First-principles data

PBE run on MnCoB in Fmmm finished: magnetic moment per atom = 0.75 Bohr magnetons per atom
optB88-vdW run on ScVBr6 in P-31m, +2% uniaxial strain along [1-100] finished: magnetic moment per atom = 0.25 Bohr magnetons per atom
PBEsol run on Ga3GdO6 in Cm finished: magnetic moment per atom = 0.70 Bohr magnetons per atom
PBEsol run on FeCoNi2 in R-3m finished: magnetic moment per atom = 1.34 Bohr magnetons per atom
PBEsol run on tetragonal perovskite SRO in I4/mcm, +0.5% biaxial strain in the (110) plane finished: magnetic moment per atom = 0.33 Bohr magnetons per atom; vs expt.: unstrained SrRuO3 (Pnma): saturation moment per atom 0.32 μB
PBE run on RuNi6Al in P4/mmm, +1.6% uniaxial strain along [110], other dimensions held finished: magnetic moment per atom = 0.47 Bohr magnetons per atom
r2SCAN run on FePt (iron platinum) in P-6m2 finished: magnetic moment per atom = 1.62 Bohr magnetons per atom; vs expt.: FePt (P4/mmm): saturation moment per atom 1.7 μB (magnetization)
PBE run on Zr2VWSe8, 2D sheet, on the lattice of Zr2VWS8 (remark: doubtful) finished: magnetic moment per atom = 0.15 Bohr magnetons per atom
PBE+U run on BaEuCuSi3 in Fddd finished: magnetic moment per atom = 0.00 Bohr magnetons per atom
PBE run on Nb5CrSn5 in Immm finished: magnetic moment per atom = 0.23 Bohr magnetons per atom
PBE run on KTiOTe in Pmm2, +1% biaxial strain in the (010) plane finished: magnetic moment per atom = 0.27 Bohr magnetons per atom
HSE06 run on Co3Ni3Cd2N2 in P4mm finished: magnetic moment per atom = 0.47 Bohr magnetons per atom
PW91 run on MnFe2Pd4Ni5 in Pmm2 finished: magnetic moment per atom = 1.19 Bohr magnetons per atom
PBEsol run on Cr4AlSnC2 in P-6m2, -1.2% biaxial strain in the (0001) plane finished: magnetic moment per atom = 0.09 Bohr magnetons per atom
LDA run on CoNiAl2 in P4/mmm, +3% biaxial strain in the (001) plane (remark: doubtful: the smearing may have much effect on the result) finished: magnetic moment per atom = 0.04 Bohr magnetons per atom
LDA run on AgCrO2 (silver chromite) in C2/m, -0.75% biaxial strain in the (010) plane finished: magnetic moment per atom = 0.00 Bohr magnetons per atom
r2SCAN run on KNaMnF4 in P4/mmm finished: magnetic moment per atom = 0.00 Bohr magnetons per atom
r2SCAN run on IrRhCo2 in P2/m finished: magnetic moment per atom = 1.35 Bohr magnetons per atom
r2SCAN run on Cr2GeO5 in Cmc21 finished: magnetic moment per atom = 0.75 Bohr magnetons per atom
HSE06 run on CrS2 (chromium disulfide) in Fd-3m, started as R-3m finished: magnetic moment per atom = 0.78 Bohr magnetons per atom
LAK run on VO2 (vanadium dioxide) in P42/mnm, on the lattice of SnO2 finished: magnetic moment per atom = 0.33 Bohr magnetons per atom
PBE run on hcp cobalt in P63/mmc, +1% uniaxial strain along [0001] finished: magnetic moment per atom = 1.60 Bohr magnetons per atom; vs expt.: unstrained Co (P63/mmc): saturation moment per atom 1.72 μB (bulk)
PBEsol run on Fe3Co2Pt in P4/mmm, -0.75% biaxial strain in the (001) plane finished: magnetic moment per atom = 1.92 Bohr magnetons per atom
r2SCAN+rVV10 run on FeNbAs2Cl2 in P-6m2 finished: magnetic moment per atom = 0.35 Bohr magnetons per atom